Simulation summary

Q: What does r2SCAN give for a neutral Co-on-Ga antisite (12-fold site) in Zr3Co2Ga4 (space group P-6) (27-atom cell) (remark: doubtful)?
A: The mean outward shift of the defect site's first shell of neighbours is -0.028 Å and the largest shift of a host atom is 0.163 Å.

Task: estimate the r²SCAN+rVV10 result for Co2Ru4Ge2Si (space group Amm2, #38).
Answer: energy of formation -0.13 eV per atom

Q: What does r2SCAN give for the (311) surface of α′-Ag3In (7.5 Å film)?
A: The work function is 4.27 eV.

Task: estimate the MVS result for a neutral platinum-site vacancy in Y2Pt2In3 (space group C2/m, #12) (28-atom cell).
Answer: density of states within about 0.4 eV of the Fermi level 0.579 states/eV per atom

Task: estimate the PBEsol result for substitutional lead on the tin site in ilmenite-type calcium tin oxide (1 in 8).
Answer: calculated widest gap near the Fermi level 2.602 eV and calculated gap between filled and empty levels 2.602 eV
In experiments on undoped CaSnO3 (R-3), the band gap is 4.4 eV (powder, optical absorption).

Task: estimate the HSE06+D3(BJ) result for a nanosheet of In3Ga5Se4S4 (space group Pm, #6) (2 layers).
Answer: mean electron mass 0.23 electron masses

Task: estimate the HSE06 result for MgPtO3 (space group R3c, #161).
Answer: calculated widest gap near the Fermi level 2.798 eV and calculated gap between filled and empty levels 2.798 eV

Task: estimate the GLLB-SC result for ZGP (space group C2, #5).
Answer: mean electron mass 0.18 electron masses